With HSE06+D3(BJ), we obtain for tetragonal ordered Ti2Sn0.5Ge0.5AsTe2 (I-42m) (at a pressure of 6 GPa) a near-Fermi-level density of states (DOS, window half-width ≈ 0.4 eV) of 0.288 states/eV per atom.

With HSE, we obtain for cubic ZrAuIn (F-43m) a calculated VBM–CBM gap of 0.69 eV.

Calculations on HfPt2S3Se3 (P3m1) with r2SCAN+rVV10 yield an average volume per atom of 21.1 Å³ per atom.

As measured, Zr3Au (Pm-3n) has a volume of 20.64 Å³/atom (diffraction). Calculations on tetragonal Zr3Au (P4/mmm) with HSE yield an average volume per atom of 21.5 Å³ per atom.